Simulation summary

Within r2SCAN meta-GGA, rock-salt TiC [Fm-3m] is found to have an a of 4.328 Å, a crystallographic density Dx of 4.907 g/cm^3, a ⟨dNN⟩ of 2.164 Å, a smallest first-neighbour distance of titanium of 2.164 Å and a d_max from Ti to its first coordination shell of 2.164 Å. In the lab, TiC (Fm-3m) shows a = 4.327 Å and a density of 4.94 g/cm³ (fcc).
zirconium scandium carbide (Zr₄Sc₂C₃) [C2/m] was studied in r2SCAN meta-GGA, where its a equals 5.774 Å, its lattice constant b equals 10.01 Å, its cell length c equals 5.742 Å, its crystallographic density Dx equals 5.211 g/cm^3, its ⟨dNN⟩ equals 2.290 Å and its conventional unit cell angle β equals 109.5 degrees.
Within HSE06 hybrid DFT, chalcopyrite ZnSnP2 [I-42d] (+0.8% uniaxial strain along [001]) is found to have an a of 5.654 Å, a cell length c of 11.44 Å, a crystallographic density Dx of 4.469 g/cm^3, a ⟨dNN⟩ of 2.430 Å, a smallest first-neighbour distance of zinc of 2.401 Å and a d_max from Zn to its first coordination shell of 2.401 Å. Measurements on unstrained ZnSnP2 (I-42d) find a = 5.651 Å. Measurements on unstrained ZnSnP2 (chalcopyrite, I-42d) find a density of 4.527 g/cm³ (X-ray).
zinc yttrium silicide (Zn₂YSi₂) [P4/mmm] was studied in r2SCAN meta-GGA, where its a equals 3.991 Å, its cell length c equals 5.444 Å, its crystallographic density Dx equals 5.281 g/cm^3, its ⟨dNN⟩ equals 2.540 Å and its mean Zn–neighbor distance (8 nearest neighbors) equals 2.684 Å.